DFT results

According to DFT (r2SCAN), LaMnC2 (Amm2) has a volume per atom of 15 Å^3/atom.

Measurements on AsI3 (R-3) find a volume of 40.19 Å³/atom (diffraction). According to r2SCAN+D4, AsI3 (arsenic triiodide) (P2_1/c) has a volume per atom of 40 Å^3/atom.

According to HSEsol, SnTeZr (P4/nmm) has a volume per atom of 23 Å^3/atom.

At the DFT (r2SCAN) level, O4Sr2Zr (Cmce) shows a volume per atom of 15 Å^3/atom.

According to r2SCAN+U+rVV10, K2MnCl4 (potassium tetrachloromanganate(II)) (P2_1/m) has a volume per atom of 29 Å^3/atom.

As measured, BaGe2 (I41/amd) has a volume of 27.93 Å³/atom (diffraction). At the DFT (r2SCAN) level, BaGe2 (Pnma) shows a volume per atom of 31 Å^3/atom.

According to r2SCAN+U, AgNiO4Ru (P2/m) has a volume per atom of 14 Å^3/atom.

In experiments on CrS (P63/mmc), the volume is 14.81 Å³/atom (diffraction). According to DFT (r2SCAN), CrS (Cmcm) has a volume per atom of 16 Å^3/atom.

At the r2SCAN+rVV10 level, Br2I3Nb (P-1) shows a volume per atom of 36 Å^3/atom.

According to DFT (r2SCAN), Tl3Zr5 (I4/mcm) has a volume per atom of 23 Å^3/atom.

At the r2SCAN+U+rVV10 level, Cl4CoTl2 (Pnma) shows a volume per atom of 28 Å^3/atom.

Experiment gives I (Cmce) a volume of 42.63 Å³/atom (diffraction). According to DFT (PBE), I (iodine) (Im-3m) has a volume per atom of 45 Å^3/atom.

According to DFT (PBE), O2RbV (I-42d) has a volume per atom of 17 Å^3/atom.

At the DFT (r2SCAN) level, C4FeN4Ni (Cmmm) shows a volume per atom of 17 Å^3/atom.

According to r2SCAN+rVV10, Cu2NaO4Rb (Pmmn) has a volume per atom of 15 Å^3/atom.

At the r2SCAN+rVV10 level, Na7Sb6S13 (R-3) shows a volume per atom of 23 Å^3/atom.

According to r2SCAN+U, LiMn2O6P (P-1) has a volume per atom of 10 Å^3/atom.

As measured, Cs2ZrCl6 (Fm-3m) has a volume of 31.31 Å³/atom (diffraction). According to DFT (PBE), vacancy-ordered double perovskite cesium zirconium chloride has a volume per atom of 35 Å^3/atom.

According to r2SCAN+rVV10, CI3La3O2 (C2/m) has a volume per atom of 27 Å^3/atom.

According to DFT (PBE), Ba2MgCd3Sb4 (P3m1) has a volume per atom of 33 Å^3/atom.

According to DFT (PBE), Cs2PtSb2 (Cmmm) has a volume per atom of 40 Å^3/atom.

As measured, PbI2 (R-3m) has a volume of 41.84 Å³/atom (diffraction). At the DFT (PBE) level, PbI2 (lead iodide) (R-3m) shows a volume per atom of 50 Å^3/atom.

According to HSEsol, BrCl3Cs2Zn (P2_1/m) has a volume per atom of 35 Å^3/atom.

According to DFT (r2SCAN), Ga2Ge4Mn6Nb (P6/mmm) has a volume per atom of 14 Å^3/atom.

At the DFT (r2SCAN) level, AlBaH3 (P2_1/m) shows a volume per atom of 16 Å^3/atom.

According to DFT (r2SCAN), B2EuO6Si (R-3) has a volume per atom of 10 Å^3/atom.

According to DFT (r2SCAN), CaNi4P2 (P4_2/mnm) has a volume per atom of 13 Å^3/atom.

According to DFT (PBE), Cl2Cs (R-3m) has a volume per atom of 50 Å^3/atom.

At the r2SCAN+D4 level, natisite-type lithium titanium silicate shows a volume per atom of 10 Å^3/atom.

At the DFT (r2SCAN) level, HTaTi (P2) shows a volume per atom of 13 Å^3/atom.

At the r2SCAN+rVV10 level, Au2CsHg2 (I4/mmm) shows a volume per atom of 28 Å^3/atom.

At the r2SCAN+U level, LiVP2O7 (P21) shows a volume per atom of 12 Å^3/atom.